Calculations on magnesium indium selenide (space group I422, #97) (under 4 GPa) with WC yield a calculated band gap of 0.00 eV.
With DFT (PBEsol), we obtain for CaMg2Ir (space group Cmcm) (-0.5% biaxial strain in the (001) plane) a volume of 21.5 Å³ per atom.
With rMS-RPBEl, we obtain for Ti₃Co₄Ag (space group P3m1, #156) a net magnetic moment of 0.72 μB per atom.
With DFT (PBEsol), we obtain for ordered SnAs₀.₇₅P₀.₂₅ (space group Pm3̄m, #221) (remark: doubtful) a density of states within about 0.2 eV of the Fermi level of 0.281 states/eV per atom.
Calculations on MnFe6Ga6 (space group Immm) with TM yield a net magnetic moment of 1.18 μB per atom.
Calculations on PtNb2S6 (space group P-1) (P-1 order) with rev-vdW-DF2 (remark: doubtful: the cell's symmetry or starting geometry may have kept it from a lower structure) yield a formation energy of -0.89 eV per atom.
With PET-OMAD-S (machine-learned potential), we obtain for Zr₄TaC₄ (space group I4/m, #87) an elastic constant C44 of 89.55 GPa, a Poisson's ratio (Hill average) of 0.230, a longitudinal speed of sound in a polycrystal of 6.536 km/s, a transverse speed of sound in a polycrystal of 3.871 km/s and an elastic Debye temperature of 533.8 K.
Calculations on Sc₃CoRh₂Pt₆ (space group C2/m, #12) with DFT (PBEsol) yield a net magnetic moment of 0.15 μB per atom.
With hybrid DFT (HSE06), we obtain for Ba₂PbZr₃O₉ (space group C2, #5) ((100)-plane biaxial strain: +3.6%) a calculated smallest direct gap of 5.037 eV.
With DFT (r2SCAN), we obtain for rock salt lanthanum phosphide (space group Fm3̄m, #225) a volume of 28.0 Å³ per atom. In experiments on LaP (Fm-3m), the volume is 27.34 Å³/atom (diffraction).
Calculations on SrPdFeAs₂ (space group F222, #22) (+1.6% uniaxial deformation along [001]) with DFT (PBEsol) yield a lattice constant a of 5.831 Å, a lattice constant b of 5.840 Å, a lattice constant c of 11.36 Å, a density of 6.863 g/cm³, a mean distance to the nearest neighbour of 2.615 Å and a shortest distance from Sr to its first shell of neighbours of 3.291 Å.
With HSE06+BSE, we obtain for ScInO₃ (space group P2/m, #10) a binding energy of the lowest direct exciton of 0.983 eV and an energy of the lowest bright exciton of 2.112 eV.